L12 TiPd3 (Pm-3m): calculated and measured properties

Lattice constant a: calculated: PBE 3.923 Å; r2SCAN 3.893 Å; PBEsol 3.866 Å | experiment: 3.82 Å (diffraction)
Volume: calculated: optB86b-vdW 14.74 Å³/atom; rSCAN 14.76 Å³/atom; LAK 15.72 Å³/atom; LDA+SOC 14.12 Å³/atom; HISS 14.59 Å³/atom; vdW-DF2 16.4 Å³/atom; vdW-DF-cx 14.5 Å³/atom; BLYP 15.91 Å³/atom; r2SCAN 14.75 Å³/atom; LDA 14.08 Å³/atom; PBEsol 14.45 Å³/atom; PW91 15.09 Å³/atom; PBE 15.1 Å³/atom; HSE06 14.67 Å³/atom | experiment: 13.94 Å³/atom (diffraction)